formula & space group & system & method & atomic volume [Å³/atom] & measured \\
\hline
CsIrS2 & R3m, no. 160 & - & r²SCAN & 22.5 & - \\
Ca2BiNbO6 & R-3 & - & MACE-MPA-0 (machine-learned potential) & 14.6 & - \\
β-gold monoselenide & - & +1.5% axial strain in the [001] direction & r2SCAN+D3(BJ)-ATM+SOC & 23.9 & unstrained AuSe (C2/m): volume = 23.02 Å³/atom (diffraction) \\
CsRb3Ni2O4 & Amm2 & - & GGA-PBEsol & 23.0 & - \\
ScV3Ru4 & P4/mmm & - & HSE06 & 13.8 & - \\
In5P4Sb & Cm & +3% uniaxial strain along [100] & PET-OMAD-S+D3(BJ) (machine-learned potential) & 26.5 & - \\
ilmenite-type MnNiO3 & R-3 & -1% biaxial strain in the (0001) plane & HSE06 & 9.3 & - \\
Cu3Ni & Pmmm, no. 47 & - & r2SCAN+rVV10 & 11.0 & - \\